First-principles data

Ba2ZrSnO6 (No. 123) (+2% uniaxial strain along [110], other dimensions held) was studied in MACE-MPA-0 (machine-learned potential), where its strain energy equals 4.548 meV per atom and its tension-positive uniaxial stress equals 4.661 GPa.
CaTe (No. 194) was studied in PBEsol, where its volume equals 38.6 Å^3/atom. When CaTe (Fm-3m) is measured, the volume is 31.93 Å³/atom (diffraction).